Simulation summary

Cu2MgSiS4 (Pmn21) was studied in mBJ, where its computed band gap equals 2.4 eV. In experiments on it, the band gap is 3.2 eV (powder, UV/Vis/NIR diffuse reflectance).

orthorhombic ruthenium diboride ((010) in-plane biaxial strain of +0.5%) was studied in DFT (PBEsol), where its computed band gap equals 0.0 eV. When unstrained RuB2 (Pmmn) is measured, the band gap is 0 eV (a metal, no gap).